formula	symmetry	system	functional	average volume per atom [Å3/atom]	measured
O8 Pt3 Zn2	R$\bar{3}$m	-	r2SCAN	11.7	-
K1 O3 Pb2 Rb1	R32	-	HSE06	24.1	-
Ag3 Br4 Li1	Pm$\bar{3}$m	-	r²SCAN+rVV10	23.2	-
Tl2IBr	Cmcm	-	r²SCAN+rVV10	37.1	-
Au2 Pb1 Th1	Fm$\bar{3}$m	-	r2SCAN	23.8	-
La1 Mo2 Si2 Tc2	Cmmm	-	r2SCAN	17.9	-
B2 O9 Si2 Zn2	P$\bar{4}$	-	r²SCAN+rVV10	13.5	-
In2GeSiO6	P-31c	-	HSE06	14.0	-
tetragonal Mo$_2$N	-	-	r2SCAN	11.9	volume = 11.76 Å³/atom (diffraction)
Ge2 Se3 Tl2	R$\bar{3}$m	-	r2SCAN	26.7	-
K1 N1 O3 Os1	Cc	-	r2SCAN	17.4	-
I1 Nb3 O7	Ama2	spin-restricted	r²SCAN+rVV10	15.9	-
Cl2 O3 Po1 Zn2	Pna2$_1$	-	r²SCAN+rVV10	17.4	-
N3 Ta2 V1	P$\bar{6}$2m	-	r2SCAN	10.8	-
Cs1 Nb1 O8 P2	C2/m	-	r2SCAN	16.9	volume = 16.70 Å³/atom (diffraction)
CaTiN2	P4/nmm	-	r2SCAN	13.4	CaTiN2 (Pmmn): volume = 13.41 Å³/atom (293 K, diffraction)